{"compound": "Nb3Rh7", "space_group": "P-1", "system": "neutral interstitial N, 30-atom simulation cell, Nb-rich chemical potentials", "method": "HSE06 hybrid DFT", "remark": "doubtful: it includes the strain energy of another functional's geometry", "formation energy E_f [eV]": -0.16}
{"compound": "Au4Al", "space_group": "Cmmm", "expt.": "Au4Al (P213): volume = 16.59 Å³/atom (diffraction)", "method": "r2SCAN meta-GGA", "atomic volume [Å^3/atom]": 18.1}